With HSE, we obtain for Ba2Cu2HfSe4S [Cm] a calculated band gap of 0.85 eV.
Calculations on Nb4Rh4Sn3Sb [P-43m] (+1% biaxial strain in the (111) plane) with HSE03 yield a calculated band gap of 0.00 eV.
With GGA-PBEsol, we obtain for Sr2ScSbO6 [C2/m] a calculated band gap of 3.61 eV.
With BEEF-vdW, we obtain for Sc4In3N7 [R3m] (-4.5% uniaxial strain along [0001], other dimensions held) a calculated band gap of 0.97 eV.
Calculations on Ba2AgAs [Fm-3m] with HLE16 yield a calculated band gap of 0.60 eV.
With rVV10, we obtain for Ta4TeSe7 [P3m1] a calculated band gap of 0.00 eV.
With GGA-PBEsol, we obtain for VIr2Zn [P4/mmm] a calculated band gap of 0.00 eV.
With MVS, we obtain for AgAlS2 [P3m1] (+3% biaxial strain in the (0001) plane, other dimensions held) a calculated band gap of 2.62 eV. In the lab, unstrained AgAlS2 (I-42d) shows a band gap of 3.19 eV (single crystal, 300 K, thermoreflectance).
With HSE, we obtain for V6IrNi [Pm-3] a calculated band gap of 0.00 eV.
With HSE, we obtain for Ag3SbS2Te2 [C2] a calculated band gap of 0.70 eV.
With HSE12s, we obtain for SnMoS3Te [P3m1] a calculated band gap of 0.00 eV.
With MGGAC, we obtain for MgZnO2 [I41/amd] (-1.6% uniaxial strain along [001]) a calculated band gap of 3.01 eV. Measurements on Mg0.5Zn0.5O (alloy) find a band gap of 4.5 eV (film).
With r²SCAN, we obtain for Gd3GaO [Pm-3m] (-3.6% uniaxial strain along [001], other dimensions held) (remark: not the ground state) a calculated band gap of 0.00 eV.
With r²SCAN, we obtain for RbYO2 [R-3m] a calculated band gap of 4.16 eV.
Calculations on Hf5Cu [P4/mmm] with HSE yield a calculated band gap of 0.00 eV.
With optB86b-vdW, we obtain for Pt7Al [Fm-3m] a calculated band gap of 0.00 eV.
Calculations on KAgZn3S3O [Cm] with evGW0@r2SCAN yield a calculated band gap of 1.80 eV.
With r²SCAN, we obtain for ordered GaP0.25As0.25Sb0.5 [I-4] (on the lattice of In4PAsSb2) a calculated band gap of 0.00 eV.
With r²SCAN, we obtain for Na2PdC2 [P-3m1] (-2.4% uniaxial strain along [0001]) a calculated band gap of 0.83 eV. Measurements on unstrained Na2PdC2 (P-3m1) find a smallest direct gap of 2.09 eV (powder, diffuse reflectance).
Calculations on Zr2NbMoC3 [R3m] (on the lattice of Ta2NbMoC3) with HSE yield a calculated band gap of 0.00 eV.
Calculations on Pb3SrO4 [Cmmm] with HSE yield a calculated band gap of 0.52 eV.
With r²SCAN, we obtain for WCoPt [Imm2] (+2% uniaxial strain along [010], other dimensions held) a calculated band gap of 0.00 eV.
With HSE, we obtain for CsCa2TaO5 [Immm] a calculated band gap of 4.79 eV.
Calculations on ordered Zn2PbSe2Te0.5S0.5 [Cm] (on the lattice of Zn4Hg2Se4TeS) with mBJ yield a calculated band gap of 1.06 eV.